Calculated properties

When Ag2PbAsI [P3m1] (-1.5% biaxial strain in the (0001) plane) is calculated with MACE-MPA-0 (machine-learned potential) (remark: without LO-TO splitting), the maximum zone-center phonon frequency (no LO-TO splitting) is 169 cm⁻¹.
When ordered Sc₀.₅Al₀.₅N [R3̄m] is calculated with GGA-PBE (remark: without LO-TO splitting), the maximum zone-center phonon frequency (no LO-TO splitting) is 668 cm⁻¹.
We ran GGA-PBEsol on tetragonal CsO₂ (remark: without LO-TO splitting) and found that its maximum zone-center phonon frequency (no LO-TO splitting) is 1191 cm⁻¹. As measured, it has a highest zone-centre phonon of 1137 cm⁻¹ (300 K, Raman).
When Ca₂OsH₆ [Fm3̄m] (+2% (110) biaxial strain) is calculated with GGA-PBE (remark: without LO-TO splitting), the maximum zone-center phonon frequency (no LO-TO splitting) is 1919 cm⁻¹.
When Li2PdIn [F-43m] is calculated with PET-MAD-S 1.6 (machine-learned potential) (remark: without LO-TO splitting), the maximum zone-center phonon frequency (no LO-TO splitting) is 377 cm⁻¹.
We ran r²SCAN on AgIn [C2/m] (remark: without LO-TO splitting) and found that its maximum zone-center phonon frequency (no LO-TO splitting) is 157 cm⁻¹.
We ran SevenNet-l3i5 (machine-learned potential) on 2H-Ge (+0.75% (0001) biaxial strain) (remark: without LO-TO splitting) and found that its maximum zone-center phonon frequency (no LO-TO splitting) is 218 cm⁻¹. As measured, unstrained Ge (4-layer polytype, P63/mmc) has a highest zone-centre phonon of 299 cm⁻¹ (powder, Raman).
We ran GFN1-xTB (tight binding) on ordered Sn₀.₅Ge₀.₅Si₂N₄ [Pm] (remark: without LO-TO splitting) and found that its maximum zone-center phonon frequency (no LO-TO splitting) is 939 cm⁻¹.
We ran PBE+D3(BJ) on trigonal Se [P3221] (remark: without LO-TO splitting) and found that its maximum zone-center phonon frequency (no LO-TO splitting) is 203 cm⁻¹. In experiments on it, the highest zone-centre phonon is 236 cm⁻¹ (chain-structured selenium, powder, Raman spectroscopy).
We ran GGA-PBEsol on Tl₃AsO₃ [R3m] (remark: without LO-TO splitting) and found that its maximum zone-center phonon frequency (no LO-TO splitting) is 635 cm⁻¹.
We ran EAM (force field) on α-Ti [P6₃/mmc] (remark: without LO-TO splitting) and found that its maximum zone-center phonon frequency (no LO-TO splitting) is 289 cm⁻¹.
We ran GGA-PBE on ordered Sn₀.₅Ge₀.₂₅Si₀.₂₅O₂ [Cmm2] (remark: without LO-TO splitting) and found that its maximum zone-center phonon frequency (no LO-TO splitting) is 783 cm⁻¹.
When MoAl₂ [I4/mmm] is calculated with SevenNet-0 (machine-learned potential) (remark: without LO-TO splitting), the maximum zone-center phonon frequency (no LO-TO splitting) is 285 cm⁻¹.
We ran GGA-PBEsol on AlInN2 [Cm] (remark: without LO-TO splitting) and found that its maximum zone-center phonon frequency (no LO-TO splitting) is 696 cm⁻¹.
We ran MACE-MPA-0 (machine-learned potential) on Zr3Si3N8 [R3] (remark: without LO-TO splitting) and found that its maximum zone-center phonon frequency (no LO-TO splitting) is 696 cm⁻¹.
When a 2D slab of ordered Ge₀.₅Sn₀.₅SSe (biaxially strained in plane by -2.4%) is calculated with GGA-PBEsol (remark: without LO-TO splitting), the maximum zone-center phonon frequency (no LO-TO splitting) is 362 cm⁻¹.